DFT results

Hg2PbSe2Te (space group Immm) by PET-MAD-S 1.6 (machine-learned potential) -> formation enthalpy -0.26 eV atom⁻¹
Pb2BiVO6 (space group Pmm2, No. 25) by DFT-PBEsol -> lattice constant a 3.791 Å, unit cell dimension b 7.615 Å, c-axis lattice parameter 5.533 Å, mass density 8.008 g/cc, avg. NN distance rNN 2.017 Å
Zr3GeO8 (space group Immm, No. 71), ε_[010] = +2%, uniaxial by rigid-ion Morse (force field) -> strain energy 7.011 meV/atom, uniaxial stress σ (positive in tension) 9.173 GPa
ordered Zr0.5Ti0.5Te2, 2D sheet, biaxial in-plane strain ε = -1.5% by DFT-PBEsol -> calculated band-gap energy 0.00 eV
GeSiO4 (space group P21212), +1.2% biaxial strain in the (100) plane by DFT-PBEsol -> maximum first-shell bond length around oxygen 1.946 Å, lattice strain Δd/d0 of the (100) planes -0.916 %
rubidium fluoride (RbF) (space group Fm-3m, No. 225), in the CsF lattice by DFT-PBE -> avg. NN distance rNN 3.058 Å, mean bond length between the Rb site and its 6 nearest neighbours 3.058 Å
KLiTa2O6 (space group R3, No. 146) by DFT-PBEsol -> min. optical phonon freq. at Γ (imag. as negative) 34.53 cm-1, mean clamped-ion dielectric constant 5.075, orientationally averaged refractive index in the long-wavelength limit 2.253, ne − no -0.032
cadmium sulphide (CdS) (space group P63/mmc, No. 194) by DFT-PBEsol (remark: doubtful) -> static dielectric constant ε0 30.2; vs expt.: CdS (wurtzite, zincblende): static permittivity 8.9 (300 K)
MnFePd3Ni3 (space group P-4m2, No. 115), ε_[110] = +1%, uniaxial by DFT-PBE -> ⟨ε⊥⟩ -0.287 %
gallium(II) selenide (GaSe) (space group P63/mmc, No. 194), +2% biaxial strain parallel to (11-20) by PET-OMAD-S (machine-learned potential) -> volume 21.0 A^3/atom; vs expt.: unstrained GaSe (P-6m2): volume 24.14 Å³/atom (diffraction)
TiMoAlC (space group P-3m1, No. 164), at a pressure of 6 GPa by PET-OMat-S (machine-learned potential) -> min. optical phonon freq. at Γ (imag. as negative) 93.83 cm-1
IrCuAl6 (space group P-6m2, No. 187), at a pressure of 5 GPa by DFT-PBE -> lattice constant a 4.282 Å, c-axis lattice parameter 7.559 Å, mass density 5.778 g/cc, avg. NN distance rNN 2.473 Å, smallest first-neighbour distance of iridium 2.472 Å, maximum first-shell bond length around iridium 2.802 Å
oxygen-deficient perovskite Ca2Mn2O5 by PBE+U -> largest local magnetic moment (spin contribution) 3.810 μB
ordered In0.75Ga0.25P (space group P-43m, No. 215) by PBE+D3(BJ)+SOC -> calculated band-gap energy 0.60 eV; vs expt.: In0.75Ga0.25P (P63mc): band gap 1.6 eV (nanostructure, 10 K, photoluminescence assigned to band-to-band emission)
CoNiSi4 (space group P4/nmm), +5.4% shear strain between [001] and [100] by RPBE -> DOS within ~0.4 eV of EF 0.228 states/eV per atom, strain energy 11.49 meV/atom, σ_shear 5.046 GPa
wolframite-type magnesium tungsten oxide (space group P2/c, No. 13), -3% biaxial strain parallel to (010) by DFT-PBEsol -> volume 10.6 A^3/atom; vs expt.: unstrained MgWO4 (P2/c): volume 11.00 Å³/atom (diffraction)